DFT results

## monoclinic Cd2Sn2Sb3N (C2)
DFT-r2SCAN results
formation enthalpy: 0.07 eV atom⁻¹

## Pr3Rh2Tl3 (P-62m)
DFT-r2SCAN results
formation enthalpy: -0.57 eV atom⁻¹

## Ba2InNbO6 (Fm-3m)
DFT-r2SCAN results
formation enthalpy: -2.90 eV atom⁻¹

## A15 V3Si (Pm-3n)
DFT-r2SCAN results
formation enthalpy: -0.51 eV atom⁻¹
observed: formation enthalpy -36.9 kcal/mol (298 K)

## cubic LuGa3 (Pm-3m)
DFT-r2SCAN results
formation enthalpy: -0.50 eV atom⁻¹
observed: formation enthalpy -209 kJ/mol (high-temperature direct synthesis calorimetry)

## cubic Ba6ZrS8 (Fm-3m)
DFT-r2SCAN results
formation enthalpy: -2.30 eV atom⁻¹

## orthorhombic Li2Pd5P3 (Cmc2_1)
DFT-r2SCAN results
formation enthalpy: -0.53 eV atom⁻¹

## orthorhombic Y3ThN4 (Cmmm)
DFT-r2SCAN results
formation enthalpy: -1.90 eV atom⁻¹

## triclinic Mg4TiN4 (P-1)
DFT-r2SCAN results
formation enthalpy: -1.17 eV atom⁻¹

## tetragonal HfCuSi2 (P4/nmm)
DFT-r2SCAN results
formation enthalpy: -0.47 eV atom⁻¹

## rhombohedral TaNb2VTe8 (R3m)
r²SCAN+rVV10 results
formation enthalpy: -0.47 eV atom⁻¹

## monoclinic Y2Hf2N3 (C2/m)
DFT-r2SCAN results
formation enthalpy: -1.67 eV atom⁻¹

## orthorhombic Sr2ScO3 (Immm)
DFT-r2SCAN results
formation enthalpy: -2.91 eV atom⁻¹

## rhombohedral Zn2TeSe (R3m)
r²SCAN+rVV10 results
formation enthalpy: -0.65 eV atom⁻¹

## orthorhombic CuCdGaS3 (C222_1)
DFT-r2SCAN results
formation enthalpy: -0.72 eV atom⁻¹

## orthorhombic Ti4ZnN2 (Cmcm)
DFT-r2SCAN results
formation enthalpy: -1.28 eV atom⁻¹

## tetragonal La8Pb5Ge (I-4)
DFT-r2SCAN results
formation enthalpy: -0.86 eV atom⁻¹

## hexagonal ScCrC2 (P6_3/mmc)
r²SCAN+rVV10 results
formation enthalpy: -0.41 eV atom⁻¹

## orthorhombic Mg2NiO3 (Immm)
r²SCAN+rVV10 results
formation enthalpy: -2.43 eV atom⁻¹

## orthorhombic CdBeS2 (Pna2_1)
DFT-r2SCAN results
formation enthalpy: -0.98 eV atom⁻¹

## YBiTe3 (R3m)
r²SCAN+D4 results
formation enthalpy: -0.95 eV atom⁻¹

## orthorhombic CaAgSi2 (Cmcm)
DFT-r2SCAN results
formation enthalpy: -0.26 eV atom⁻¹

## orthorhombic Sc3MnC3 (Cmcm)
DFT-r2SCAN results
formation enthalpy: -0.52 eV atom⁻¹

## rhombohedral TiTaC2 (R-3m)
DFT-r2SCAN results
formation enthalpy: -0.90 eV atom⁻¹

## MnCoGa (P-3m1)
DFT-r2SCAN results
formation enthalpy: -0.23 eV atom⁻¹

## L21 MgNi2Sn
DFT-r2SCAN results
formation enthalpy: -0.23 eV atom⁻¹

## double perovskite Ba2ScTaO6
DFT-r2SCAN results
formation enthalpy: -3.50 eV atom⁻¹

## monoclinic Sr3TeO6 (P2_1/c)
DFT-r2SCAN results
formation enthalpy: -2.55 eV atom⁻¹

## trigonal WAlGe (P3_212)
DFT-r2SCAN results
formation enthalpy: -0.08 eV atom⁻¹

## orthorhombic In2AlN3 (Cmc2_1)
r²SCAN+rVV10 results
formation enthalpy: -0.65 eV atom⁻¹

## cubic AcVO3 (Pm-3m)
DFT-r2SCAN results
formation enthalpy: -3.28 eV atom⁻¹

## orthorhombic SrTa2Sb2O9 (Fmm2)
DFT-r2SCAN results
formation enthalpy: -2.59 eV atom⁻¹